Computed values

compound; space group; theory; site-resolved spin magnetic moment of Mn [μ_B]; site-resolved spin magnetic moment of V [μ_B]; lab value
Heusler Mn2VAl; Fm-3m; DFT-PBEsol; 1.29; 0.61; ordered moment = 1.5 μB (for Mn, give or take 0.3, by neutron diffraction), ordered moment = 0.9 μB (for V, by neutron diffraction)